Crystal, Symmetry, System, Method, Remark, Result, lab value
cubic ordered Sn₀.₈₇₅Ge₀.₁₂₅, No. 215, -, GFN1-xTB (tight binding), -, alloy formation energy referenced to the Fd3̄m phases of germanium and tin -123.3 meV per atom, -
hexagonal Os (osmium), No. 194, -, DFT-PBEsol, -, density of states within about 0.2 eV of the Fermi energy 0.582 states/eV per atom; mean Fermi velocity ⟨vF⟩ 7.952 10⁵ m/s; modulus of rigidity (Hill average) 278.4 GPa; isotropic Young's modulus in the Voigt–Reuss–Hill (VRH) scheme 690.9 GPa; elastic stiffness coefficient c11 798.2 GPa; elastic stiffness coefficient c12 256.4 GPa, "shear modulus 275.2 GPa (single crystal, Hill average of measured single-crystal constants), Young's modulus 620 GPa (hexagonal, 298 K), C11 749.5 GPa (single crystal, 300 K), C12 229.9 GPa (single crystal, 300 K)"
tetragonal HfVGe₂, No. 123, -, DFT-r2SCAN, not the ground state; doubtful, bulk modulus K 112 GPa, -
CdSe, P63/mmc, -, DFT-r2SCAN, doubtful: it includes the strain energy of another functional's geometry, ΔEf -0.61 eV per atom, "CdSe (P63mc): formation enthalpy -145.62 kJ/mol, or -0.7546 eV/atom"
rocksalt rubidium iodide, -, -, PET-OMAD-S (machine-learned potential), -, bulk modulus K 11 GPa, "bulk modulus 10.48 GPa (rocksalt, 298 K, isothermal, from compiled elastic constants)"
loellingite iron diarsenide, -, -, DFT-PBEsol, -, modulus of rigidity (Hill average) 122.8 GPa; isotropic Young's modulus in the Voigt–Reuss–Hill (VRH) scheme 293.4 GPa; VRH Poisson's ratio 0.194; aggregate compressional wave velocity VP 6.466 km/s; vt (polycrystal) 3.983 km/s, -
rhombohedral ordered Mg₀.₅Zn₀.₅Se, No. 166, -1% biaxial strain in the (0001) plane, DFT-PBE, -, elastic strain energy 1.874 meV per atom; avg. in-plane stress (+ = tension) -1.427 GPa, -
rock-salt LiBr, Fm-3m, -, DFT-PBE, -, calculated Eg^dir 4.914 eV, "band gap 7.6 eV (rock salt, mostly low-temperature values)"
diamond (carbon), -, -, DFT-PBE, -, volume per atom 5.7 Å³ per atom, "volume 5.67 Å³/atom (303 K, diffraction)"
2H-tin(IV) sulfide, No. 164, at 4.5 GPa, HSE06@PBE, -, calculated Eg^dir 2.374 eV, "SnS2 (CdI2 type (C6), P-3m1) at ambient pressure: smallest direct gap 2.88 eV (direct transition, optical absorption)"
trigonal AlBN₂, No. 156, "+2.4% biaxial strain in the (10-10) plane, other dimensions held", DFT-PBEsol, -, calculated Eg^dir 4.459 eV, -
wurtzite GaN, P63mc, -1.5% biaxial strain in the (0001) plane, DFT-r2SCAN, -, calculated Eg 2.57 eV, unstrained GaN (P63mc): band gap 3.4 eV (bulk)
tetragonal Ge₂SiC, No. 115, -1.5% biaxial strain in the (001) plane, DFT-PBEsol, -, volume per atom 16.0 Å³ per atom, -
Ag, Fm-3m, -, DFT-r2SCAN, -, λ 0.140; mean free path le of conduction electrons at 300 K 49.45 nm, "electron–phonon coupling constant 0.1 (point-contact (transport-like) lambda, free-electron model, point-contact spectroscopy)"
zincblende aluminium phosphide, -, -1% uniaxial strain along [001], GLLB-SC, -, hole effective mass mh* harmonically averaged over directions 0.394 m_0, -
Al (aluminum), -, at 5 GPa, DFT (LDA), -, "density of states within about 0.2 eV of the Fermi energy 0.377 states/eV per atom; mean Fermi velocity ⟨vF⟩ 14.87 10⁵ m/s; Drude ħω_p (rms average over x, y and z) 12.54 eV; product of resistivity and electron mean free path, averaged over directions 4.922 10⁻¹⁶ Ω m²", "Al (Fm-3m) at ambient pressure: plasma energy 14.98 eV, product of resistivity and mean free path 7.6 10⁻¹⁶ Ω m² (single crystal, by Fuchs' model, residual resistivity against thickness)"
Zr2VCN2, P-3m1, -, SevenNet-0 (machine-learned potential), -, modulus of rigidity (Hill average) 53.60 GPa; isotropic Young's modulus in the Voigt–Reuss–Hill (VRH) scheme 150.8 GPa; elastic stiffness coefficient c11 344.2 GPa; elastic stiffness coefficient c12 223.6 GPa; elastic stiffness coefficient c13 229.7 GPa; elastic stiffness coefficient c33 390.1 GPa, -
rhombohedral AgBiS₂ (silver bismuth disulfide), No. 166, -, DFT-PBEsol, -, ΔEf -0.26 eV per atom, "AgBiS2 (phase not stated): formation enthalpy -118.6 kJ/mol (298 K, EMF)"
fcc calcium, -, "-4.5% biaxial strain in the (001) plane, other dimensions held", DFT-r2SCAN, -, bulk resistivity at room temperature 8.4 μΩ-cm, "unstrained Ca (fcc, Fm-3m): resistivity 3.6 μΩ cm (295 K)"
tetragonal Ti₂NbCN₂, No. 139, -, vdW-DF-C09, doubtful: it includes the strain energy of another functional's geometry, ΔEf -1.68 eV per atom, -
tetragonal NbRuRhCu, No. 99, on the lattice of NbRuRhAl, WC, -, density of states within about 0.2 eV of the Fermi energy 0.645 states/eV per atom; mean Fermi velocity ⟨vF⟩ 3.484 10⁵ m/s, -
trigonal Pt₂CuAl, No. 156, -, DFT-PBEsol, without LO-TO splitting, top zone-centre optical mode 367 1/cm, -
MgS, F-43m, -, HSE06@PBE, -, calculated Eg^dir 4.502 eV, -
CaF2, Fm-3m, at 2 GPa, DFT-PBE, -, hole effective mass mh* harmonically averaged over directions 1.902 m_0, -